Simulation summary

Compound, Symmetry, Case, Functional, Remark, Result, measured
AgNaO, P4/mmm, -, DFT-PBEsol, -, formation energy per atom -0.73 eV per atom, -
MgCdZn2O4, Amm2, +0.8% strain applied along the [010] axis, DFT-PBEsol, -, calculated E_g (direct) 0.651 eV, -
Cs2RbInF6, Fm-3m, -, DFT-PBEsol, -, calculated VBM–CBM gap 5.45 eV, -
TaNiAl2, I-4m2, -3% strain applied along the [001] axis, MACE-MPA-0 (machine-learned potential), -, energy relative to the unstrained structure 4.797 meV atom⁻¹; uniaxial stress (tension positive) -3.331 GPa, -
rock-salt YN, Fm-3m, -, PW91, -, calculated E_g (direct) 0.542 eV, "smallest direct gap = 1.45 eV (powder, optical absorption edge)"
Sr2PbGeO6, P4/mmm, -, MACE-MPA-0 (machine-learned potential), -, G_VRH 71.42 GPa; Hill Young's modulus E_H 180.3 GPa; elastic stiffness constant C11 238.8 GPa; elastic stiffness constant C12 75.65 GPa; elastic stiffness constant C13 68.12 GPa; elastic stiffness constant C33 235.4 GPa, -
LaFe2TiO6, P3m1, -, r2SCAN+rVV10, -, electronic density of states near the Fermi level (within about 0.2 eV) 0.202 states/eV per atom; spin polarization near the Fermi level -100 %; maximum site-projected spin moment 3.911 μB, -
VMo3SeTe7, -, isolated sheet, rev-vdW-DF2, doubtful, E_vac − E_F 4.53 eV, -
PdAu4Cu3Sn4, C2/m, +0.8% strain applied along the [010] axis, DFT-PBE, -, electronic density of states near the Fermi level (within about 0.4 eV) 0.351 states/eV per atom; energy relative to the unstrained structure 0.373 meV atom⁻¹; uniaxial stress (tension positive) 0.803 GPa, -
Ti2Si3C5, R3m, -, DFT-r2SCAN, -, electronic density of states near the Fermi level (within about 0.2 eV) 0.301 states/eV per atom, -
brookite TiO2, Pbca, -1% uniaxial strain along [001], PET-OMAD-S (machine-learned potential), -, energy relative to the unstrained structure 0.637 meV atom⁻¹; uniaxial stress (tension positive) -1.933 GPa, -
ThAu2, P6/mmm, at 4.5 GPa, SevenNet-0 (machine-learned potential), without LO-TO splitting, maximum zone-center phonon frequency (no LO-TO splitting) 129 1/cm, -
EuPd2Si2, I4/mmm, -, PW91, -, total magnetic moment per atom 1.36 μB per atom, -
GaAl3N4, Pm, under biaxial strain of -2% in the (010) plane, DFT-r2SCAN, -, static ε_r 8.3, -
In2GaAlS6, Cm, -, HSE06@PBE, -, calculated VBM–CBM gap 1.90 eV, -
Fe3AlO6, R3, -0.8% strain applied along the [0001] axis, DFT-PBE, -, a 4.985 Å; c lattice constant 13.60 Å; theoretical density 4.943 g/cc; nearest-neighbor distance averaged over all atoms 1.912 Å; smallest first-neighbour distance of aluminum 1.884 Å; d_max from Al to its first coordination shell 1.980 Å, -
cubic Laves phase NbCr2, -, under biaxial strain of -1.2% in the (001) plane, PET-OMAD-S (machine-learned potential), -, mean atomic volume 13.5 A^3/atom, unstrained NbCr2 (Fd-3m): volume = 14.13 Å³/atom (diffraction)
HfZrS2Se2, P-3m1, under biaxial strain of +2% in the (0001) plane, HSEsol, -, calculated VBM–CBM gap 0.96 eV, -
ReSTe, P-3m1, -, PBE+D3(BJ), -, mean atomic volume 20.0 A^3/atom, ReSTe (F-43m): volume = 21.19 Å³/atom (diffraction)
Sn3S5Se, Cm, applied [100]–[010] shear of +1.5%, PBE+D3(BJ), doubtful, hole effective mass (harmonic mean over directions) 0.816 m_0, -
Cd2GeSiO6, R3, -, HSE06@PBE, -, calculated E_g (direct) 3.815 eV, -
ZnGa2SiO6, I4/m, -, DFT (LDA), -, mean atomic volume 9.9 A^3/atom, -
Zr3GeO8, R-3m, -, DFT-PBEsol, -, formation energy per atom -2.90 eV per atom, -
YLiTi2O6, Pmn2_1, -, SevenNet-0 (machine-learned potential), -, incompressibility 127 GPa, -
WMo4, Fmmm, under biaxial strain of +1% in the (001) plane, MACE-MPA-0 (machine-learned potential), -, energy relative to the unstrained structure 4.460 meV atom⁻¹; ⟨σ_∥⟩ (tension positive) 4.455 GPa, -
W3Mo2CrN6, C2/m, under biaxial strain of -1.2% in the (001) plane, DFT-PBE, -, mean atomic volume 9.8 A^3/atom, -
KBiO2, R-3m, -, DFT-r2SCAN, -, elastic stiffness constant C13 44.65 GPa; elastic stiffness constant C33 112.5 GPa; elastic stiffness constant C44 34.97 GPa; Poisson's ratio (Voigt–Reuss–Hill average) 0.274; aggregate compressional wave velocity V_P 4.426 km/s; transverse wave speed c_T in a polycrystalline solid 2.469 km/s, -
CoAuCu2Sn4, P3m1, -, PET-OMat-S (machine-learned potential), -, incompressibility 84 GPa, -
HfTi3Si8, C222, -, PET-MAD-S 1.6 (machine-learned potential), -, mean atomic volume 14.5 A^3/atom, -
TiTaPt2Si4, P2/m, -, DFT-r2SCAN, doubtful: it includes the strain energy of another functional's geometry, formation energy per atom -0.52 eV per atom, -
GaSe, -, "isolated sheet, ε_biax = +1% in plane", MACE-MPA-0 (machine-learned potential), -, energy relative to the unstrained structure 1.726 meV atom⁻¹; average in-plane stress (tensile positive) 0.864 N/m, -
Mo2S3Se, -, sheet, MS2, doubtful, electron affinity (EA) 4.57 eV, -